Computed values

r2SCAN+U gives the zinc nickel platinum oxide ZnNiPtO4 (Imma, orthorhombic) (at T = 300 K) a lattice thermal conductivity along the a axis of 27 W/(m·K), a lattice thermal conductivity along [010] of 49 W/(m·K) and a lattice thermal conductivity κ_l in the c direction of 33 W/(m·K).

r2SCAN gives the magnesium iridium tantalum oxide MgIrTaO6 (P42nm, tetragonal) (at T = 600 K) a phononic part of the thermal conductivity of 4.5 W/(m·K), an isotope-pure lattice thermal conductivity (LTC) of 4.5 W/(m·K), a phonon thermal conductivity for a grain size of 100 nm of 3.2 W/(m·K), a phononic thermal diffusivity of 1.3 mm²/s, an isochoric heat capacity per unit volume of 3.43 MJ/(m³ K) and a heat-capacity-weighted anharmonic linewidth-to-frequency ratio in percent of 3.9.

r2SCAN gives Zn2OSe (I-42d, tetragonal) (at T = 300 K) a lattice thermal conductivity along the a axis of 11 W/(m·K), a lattice thermal conductivity along [010] of 11 W/(m·K) and a lattice thermal conductivity κ_l in the c direction of 12 W/(m·K).

r2SCAN gives arsenopyrite-type RuSbTe (at T = 600 K) a phononic part of the thermal conductivity of 8.6 W/(m·K), an isotope-pure lattice thermal conductivity (LTC) of 8.8 W/(m·K), a phonon thermal conductivity for a grain size of 100 nm of 5.6 W/(m·K), a phononic thermal diffusivity of 4.7 mm²/s, an isochoric heat capacity per unit volume of 1.83 MJ/(m³ K) and a heat-capacity-weighted anharmonic linewidth-to-frequency ratio in percent of 0.58.

r2SCAN+U predicts that the magnesium cobalt oxide Mg2Co3O8 (P63mc, hexagonal) (at T = 600 K) has a phononic part of the thermal conductivity of 10 W/(m·K), an isotope-pure lattice thermal conductivity (LTC) of 10 W/(m·K), a phonon thermal conductivity for a grain size of 100 nm of 7.1 W/(m·K), a phononic thermal diffusivity of 2.7 mm²/s, an isochoric heat capacity per unit volume of 3.80 MJ/(m³ K) and a heat-capacity-weighted anharmonic linewidth-to-frequency ratio in percent of 1.6.

r2SCAN+rVV10 predicts that the magnesium aluminum selenide Mg3Al2Se6 (R3, rhombohedral) (at T = 300 K) has a phononic part of the thermal conductivity of 4.4 W/(m·K), an isotope-pure lattice thermal conductivity (LTC) of 4.5 W/(m·K), a phonon thermal conductivity for a grain size of 100 nm of 2.5 W/(m·K), a phononic thermal diffusivity of 3.1 mm²/s, an isochoric heat capacity per unit volume of 1.44 MJ/(m³ K) and a heat-capacity-weighted anharmonic linewidth-to-frequency ratio in percent of 1.2.

r2SCAN predicts that CaIrB2O6 (R-3, rhombohedral) (at T = 300 K) has a phononic part of the thermal conductivity of 12 W/(m·K), an isotope-pure lattice thermal conductivity (LTC) of 12 W/(m·K), a phonon thermal conductivity for a grain size of 100 nm of 7.3 W/(m·K), a phononic thermal diffusivity of 4.8 mm²/s, an isochoric heat capacity per unit volume of 2.46 MJ/(m³ K) and a heat-capacity-weighted anharmonic linewidth-to-frequency ratio in percent of 1.2.

r2SCAN+rVV10 gives the silver fluoride AgF2 (Pbcn, orthorhombic) (at T = 300 K) a lattice thermal conductivity along the a axis of 1.3 W/(m·K), a lattice thermal conductivity along [010] of 1.2 W/(m·K) and a lattice thermal conductivity κ_l in the c direction of 2.3 W/(m·K).

r2SCAN+rVV10 gives CdMgSeS (P3m1, trigonal) (at T = 300 K) a lattice thermal conductivity along the a axis of 10 W/(m·K), a lattice thermal conductivity along [010] of 10 W/(m·K) and a lattice thermal conductivity κ_l in the c direction of 6.9 W/(m·K).

r2SCAN predicts that α-Ga2O3 (R-3c) (at 300 K) has a phononic part of the thermal conductivity of 15 W/(m·K), an isotope-pure lattice thermal conductivity (LTC) of 15 W/(m·K), a phonon thermal conductivity for a grain size of 100 nm of 8.9 W/(m·K), a phononic thermal diffusivity of 4.8 mm²/s, an isochoric heat capacity per unit volume of 3.18 MJ/(m³ K) and a heat-capacity-weighted anharmonic linewidth-to-frequency ratio in percent of 2.0. As measured, Ga2O3 (β, C2/m) has a thermal conductivity of 21 W/(m K).

r2SCAN gives the praseodymium yttrium sulfide PrY3S6 (P21/m, monoclinic) (at T = 600 K) a lattice thermal conductivity along the a axis of 1.4 W/(m·K), a lattice thermal conductivity along [010] of 2.4 W/(m·K) and a lattice thermal conductivity κ_l in the c direction of 1.7 W/(m·K).

r2SCAN predicts that Cu3SbS4 (Pmn21, orthorhombic) (at T = 300 K) has a lattice thermal conductivity along the a axis of 5.6 W/(m·K), a lattice thermal conductivity along [010] of 5.2 W/(m·K) and a lattice thermal conductivity κ_l in the c direction of 5.6 W/(m·K). In the lab, Cu3SbS4 (I-42m) shows a thermal conductivity of 3.96 W/(m K) (polycrystal, 300 K) and a thermal conductivity of 2.7 W/(m K) (300 K).